Calculated properties

We ran GGA-PBEsol on ordered Mg<sub>0.75</sub>Zn<sub>0.25</sub>O [No. 166] (-0.75% biaxial strain parallel to (10-10)) and found that its volume per atom is 9.3 A^3/atom. We ran GGA-PBEsol on scandium aluminate (ScAlO<sub>3</sub>) [No. 8] (+0.75% biaxial strain parallel to (100)) and found that its volume per atom is 11.2 A^3/atom. As measured, unstrained ScAlO3 (Pnma) has a volume of 9.30 Å³/atom (283 K, diffraction). When infinite-layer CoCaO<sub>2</sub> [No. 123] (uniaxial strain ∥ [100]: -2%) is calculated with PET-OMat-S (machine-learned potential), the volume per atom is 12.3 A^3/atom. When double perovskite AgRb<sub>2</sub>SbCl<sub>6</sub> is calculated with GGA-PBEsol, the volume per atom is 29.0 A^3/atom. When Ir3Ge7-type molybdenum antimonide is calculated with PET-OMat-S (machine-learned potential), the volume per atom is 22.6 A^3/atom. When rutile (titanium dioxide) is calculated with GGA-PBEsol, the volume per atom is 10.3 A^3/atom. When it is measured, the volume is 10.38 Å³/atom (diffraction). When Au4Zn [R-3m] (+2.4% biaxial strain in the (0001) plane) is calculated with GGA-PBE, the volume per atom is 17.6 A^3/atom. We ran GGA-PBEsol on Zr<sub>2</sub>PbBaO<sub>6</sub> [No. 38] (under 12 GPa) and found that its volume per atom is 13.6 A^3/atom. When titanium orthosilicate (TiSiO<sub>4</sub>) [No. 186] is calculated with GGA-PBE, the volume per atom is 20.9 A^3/atom. When ZrPbBi<sub>2</sub>O<sub>6</sub> [No. 25] is calculated with SCAN, the volume per atom is 17.2 A^3/atom. We ran r²SCAN on Al<sub>5</sub>PtW<sub>2</sub> [No. 123] and found that its volume per atom is 15.0 A^3/atom. We ran PET-MAD-S 1.6 (machine-learned potential) on NaAlO2 [R-3m] and found that its volume per atom is 11.1 A^3/atom. When Ge<sub>3</sub>SeTe<sub>2</sub> [No. 12] (under 3 GPa) is calculated with PET-OMat-S (machine-learned potential), the volume per atom is 24.3 A^3/atom. When Ta [Im-3m] is calculated with SevenNet-0 (machine-learned potential), the volume per atom is 18.3 A^3/atom. In experiments on Ta (Im-3m), the volume is 18.06 Å³/atom (diffraction). When tantalum disilicide (TaSi<sub>2</sub>) [No. 139] is calculated with GGA-PBEsol, the volume per atom is 14.4 A^3/atom. When TaSi2 (P6422) is measured, the volume is 14.47 Å³/atom (diffraction). We ran PET-OMat-S (machine-learned potential) on CrNbCN [R3m] and found that its volume per atom is 10.1 A^3/atom. When VO2(B) [C2/m] is calculated with r²SCAN, the volume per atom is 11.3 A^3/atom. As measured, it has a volume of 11.42 Å³/atom (diffraction). We ran GGA-PBE on V3FeCo2C [Fd-3m] and found that its volume per atom is 11.0 A^3/atom. We ran GGA-PBEsol on AuNaH<sub>2</sub>O<sub>2</sub> [No. 6] (under 4 GPa) and found that its volume per atom is 10.0 A^3/atom. We ran PET-OMAD-S (machine-learned potential) on AgIn [Pm-3m] and found that its volume per atom is 20.1 A^3/atom. We ran rigid-ion Morse (force field) on manganese orthosilicate (Mn<sub>2</sub>SiO<sub>4</sub>) [No. 227] (remark: not the ground state) and found that its volume per atom is 10.6 A^3/atom. In experiments on Mn2SiO4 (Pnma), the volume is 11.61 Å³/atom (diffraction). We ran DFT-LDA on Mg5STe4 [R3m] and found that its volume per atom is 30.6 A^3/atom. We ran GGA-PBEsol on WZrSe<sub>5</sub> [No. 107] and found that its volume per atom is 40.5 A^3/atom. We ran GGA-PBEsol on aluminum antimonide (AlSb) (uniaxial strain ∥ [111]: -1%) and found that its volume per atom is 29.2 A^3/atom. As measured, unstrained AlSb (F-43m) has a volume of 28.86 Å³/atom (diffraction).